Simulation summary

BaCa2MgO8Si2 (space group #164) by r²SCAN -> lattice constant a 5.430 Å, lattice constant c 6.784 Å, density 4.083 g/cm³, mean distance to the nearest neighbour 1.823 Å
hexagonal ZrO (space group P-62m), at 15 GPa by r²SCAN -> lattice constant a 5.166 Å, lattice constant c 3.141 Å, density 7.356 g/cm³, mean distance to the nearest neighbour 2.149 Å, shortest distance from Zr to its first shell of neighbours 2.116 Å, longest distance from Zr to its first shell of neighbours 2.216 Å
C20H14N2S6 (space group #14) by r²SCAN+D3(BJ) -> lattice constant a 11.90 Å, lattice constant b 4.674 Å, lattice constant c 18.10 Å, density 1.619 g/cm³, mean distance to the nearest neighbour 1.238 Å, β of the conventional cell 104.7 ° [expt.: a = 11.984, b = 4.793, c = 18.29 Å (single crystal, 271 K, single-crystal X-ray diffraction, on the paper's own axes)]
As4Te3 (space group #166), +0.8% biaxial strain in the (0001) plane by r²SCAN -> lattice constant a 4.027 Å, lattice constant c 39.77 Å, density 6.087 g/cm³, mean distance to the nearest neighbour 2.788 Å, shortest distance from Te to its first shell of neighbours 2.822 Å, longest distance from Te to its first shell of neighbours 2.987 Å
In3S4SbTe2 (space group #8), -0.8% uniaxial strain along [001] by HSE06 -> lattice constant a 13.15 Å, lattice constant b 7.625 Å, lattice constant c 8.209 Å, density 4.271 g/cm³, mean distance to the nearest neighbour 2.535 Å, shortest distance from Te to its first shell of neighbours 2.723 Å
PdTe2Br6 (space group P-1), at 2 GPa by rVV10 -> lattice constant a 5.305 Å, lattice constant b 6.200 Å, lattice constant c 8.716 Å, density 5.169 g/cm³, mean distance to the nearest neighbour 2.533 Å, shortest distance from Te to its first shell of neighbours 2.538 Å
USb2 (uranium antimonide) (space group #129) by PBEsol -> lattice constant a 4.250 Å, lattice constant c 8.506 Å, density 10.41 g/cm³, mean distance to the nearest neighbour 3.048 Å [expt.: a = 4.272, c = 8.759 Å (tetragonal), density 10.04 g/cm³ (tetragonal)]
C12H12Cl4CuN2 (space group #2) by r²SCAN+D3(BJ) -> lattice constant a 6.732 Å, lattice constant b 7.127 Å, lattice constant c 8.087 Å, density 1.860 g/cm³, mean distance to the nearest neighbour 1.289 Å [expt.: a = 8.506, b = 8.68, c = 11.71 Å (single crystal, 165 K, single-crystal X-ray diffraction, on the paper's own axes)]